{"formula": "NbWSe2Te2", "sg": "P3m1", "case": "+3.6% uniaxial strain along [1-100]", "xc": "rev-vdW-DF2", "volume [Å³/atom]": 24}
{"formula": "tetragonal Sn2SSe", "sg": "#123", "case": "uniaxially strained by +1.6% along [100]", "xc": "WC", "energy relative to the unstrained cell [meV/atom]": 1.186, "uniaxial stress, positive in tension [GPa]": 0.740}
{"formula": "monoclinic BiCdO2Cl", "sg": "#11", "case": "uniaxially strained by +1% along [001]", "xc": "PBE+D3(BJ)", "longest distance from Cl to its first shell of neighbours [Å]": 2.538, "mean transverse strain [%]": -0.392}
{"formula": "trigonal MoWN2", "sg": "#156", "case": "(0001) biaxial strain, ε = -2.4%", "xc": "r²SCAN", "density of states within about 0.2 eV of the Fermi level [states/eV per atom]": 0.315, "energy relative to the unstrained cell [meV/atom]": 30.96, "mean in-plane stress, positive in tension [GPa]": -21.14}
{"formula": "trigonal ZnHgS2", "sg": "#156", "xc": "SevenNet-l3i5+D3(BJ) (machine-learned potential)", "lowest optical phonon at the zone centre (negative if imaginary) [cm⁻¹]": 40.24}
{"formula": "monoclinic SnZrMg4O8", "sg": "#10", "xc": "PBEsol", "density [g/cm³]": 4.577, "mean distance to the nearest neighbour [Å]": 2.036, "lattice constant a [Å]": 5.161, "lattice constant b [Å]": 3.092, "lattice constant c [Å]": 9.893, "β of the conventional cell [°]": 90.50}
{"formula": "monoclinic Ta2ScLuO8", "sg": "#8", "xc": "LDA", "remark": "doubtful: it includes the strain energy of another functional's geometry", "formation energy [eV/atom]": -3.5}
{"formula": "B1 aluminum nitride", "xc": "AM05", "formation energy [eV/atom]": -1.4, "expt.": "AlN (wurtzite, P63mc): formation enthalpy -318.4 kJ/mol, or -1.65 eV/atom (300 K)"}
{"formula": "InGa2AlSb4", "sg": "R3m", "case": "+3% biaxial strain in the (0001) plane", "xc": "r²SCAN", "strain normal to the (0001) plane [%]": -1.410}
{"formula": "hexagonal Mo4CP2", "sg": "#189", "xc": "SCAN", "remark": "doubtful: it includes the strain energy of another functional's geometry", "formation energy [eV/atom]": -0.3}
{"formula": "rhombohedral AlGaO3", "sg": "#161", "xc": "HSE06@PBE", "computed smallest direct gap [eV]": 5.786, "expt.": "AlGaO3 (alloy, R-3c): band gap 6.45 eV (film, XPS energy-loss onset)"}
{"formula": "orthorhombic VScSiGe", "sg": "#26", "case": "(100) biaxial strain, ε = -2.4%", "xc": "SCAN", "remark": "doubtful", "density of states within about 0.2 eV of the Fermi level [states/eV per atom]": 0.319}
{"formula": "monoclinic Ba2H6CoO6", "sg": "#14", "case": "(010) biaxial strain, ε = +1.2%", "xc": "PBE", "longest distance from Co to its first shell of neighbours [Å]": 2.128, "strain normal to the (010) plane [%]": -1.148}
{"formula": "cubic LiNa3I4", "sg": "#215", "xc": "PW91", "formation energy [eV/atom]": -1.4}
{"formula": "gallium nitride (GaN)", "case": "(0001) biaxial strain, ε = -0.5%", "xc": "PBEsol", "strain normal to the (0001) plane [%]": 0.239}
{"formula": "PbRu2HfO6", "sg": "P4/mmm", "xc": "HSEsol", "computed band gap [eV]": 0.0}
{"formula": "rhombohedral AlIn3O6", "sg": "#146", "xc": "PBE", "lowest optical phonon at the zone centre (negative if imaginary) [cm⁻¹]": 127.6, "mean electronic relative permittivity": 4.664, "long-wavelength refractive index (mean over directions)": 2.160}
{"formula": "In2NP", "sg": "P-4m2", "xc": "PBEsol", "lattice constant a [Å]": 3.847, "lattice constant c [Å]": 5.412, "density [g/cm³]": 5.695, "mean distance to the nearest neighbour [Å]": 2.294}
{"formula": "trigonal CuAgCl2", "sg": "#156", "case": "at p = 6 GPa", "xc": "PBE", "computed smallest direct gap [eV]": 0.522}
{"formula": "A7 antimony", "case": "(10-10) biaxial strain, ε = -3%", "xc": "r²SCAN", "remark": "doubtful", "density of states within about 0.2 eV of the Fermi level [states/eV per atom]": 0.078}
{"formula": "Tl3TaSe4", "sg": "I-43m", "case": "on the lattice of Tl3VSe4", "xc": "r²SCANh", "computed smallest direct gap [eV]": 2.593}
{"formula": "SrY2CoO5", "sg": "Immm", "case": "-1.2% biaxial strain in the (001) plane", "xc": "PBEsol", "density of states within about 0.2 eV of the Fermi level [states/eV per atom]": 0.172, "spin polarisation near the Fermi level [%]": -48.88, "energy relative to the unstrained cell [meV/atom]": 3.604, "mean in-plane stress, positive in tension [GPa]": -3.846}
{"formula": "rhombohedral Pt3FeHf2", "sg": "#166", "xc": "MACE-MPA-0 (machine-learned potential)", "shear modulus (Hill average) [GPa]": 87.42, "Young's modulus (Hill average) [GPa]": 230.8, "elastic constant C11 [GPa]": 351.9, "elastic constant C12 [GPa]": 153.1, "elastic constant C13 [GPa]": 139.5, "elastic constant C33 [GPa]": 356.9}
{"formula": "orthorhombic AlSc2N3", "sg": "#71", "case": "(001) biaxial strain, ε = +3%", "xc": "r²SCAN", "longest distance from N to its first shell of neighbours [Å]": 2.292, "strain normal to the (001) plane [%]": -1.107}
{"formula": "trigonal Zn6SSe2Te3", "sg": "#156", "xc": "PET-OMat-S (machine-learned potential)", "elastic constant C44 [GPa]": 20.56}
{"formula": "trigonal GaNO4", "sg": "#152", "xc": "LDA", "volume [Å³/atom]": 10}
{"formula": "orthorhombic TiZrSr2O6", "sg": "#38", "case": "at p = 8 GPa", "xc": "PBEsol", "longest distance from Sr to its first shell of neighbours [Å]": 3.049, "change in volume [%]": -4.848}
{"formula": "HfSi2N4", "sg": "Cc", "case": "-3.6% uniaxial strain along [100]", "xc": "PET-OMAD-S (machine-learned potential)", "volume [Å³/atom]": 10}
{"formula": "orthorhombic Ni3Pd", "sg": "#65", "case": "(100) biaxial strain, ε = -1.2%", "xc": "PBEsol", "longest distance from Pd to its first shell of neighbours [Å]": 2.561, "strain normal to the (100) plane [%]": 1.023}
{"formula": "orthorhombic GeSiO4", "sg": "#65", "case": "(001) biaxial strain, ε = +1.6%", "xc": "rigid-ion Morse (force field)", "energy relative to the unstrained cell [meV/atom]": 6.237, "mean in-plane stress, positive in tension [GPa]": 6.741}
{"formula": "Sc5Al2N7", "sg": "R-3m", "xc": "PET-OMat-S (machine-learned potential)", "bulk modulus [GPa]": 202}
{"formula": "CuPt-ordered Ga2AsSb", "sg": "#160", "case": "(11-20) biaxial strain, ε = +0.8%", "xc": "PBEsol", "lattice constant a [Å]": 4.188, "lattice constant c [Å]": 20.60, "density [g/cm³]": 5.386, "mean distance to the nearest neighbour [Å]": 2.512, "shortest distance from Sb to its first shell of neighbours [Å]": 2.597, "longest distance from Sb to its first shell of neighbours [Å]": 2.663}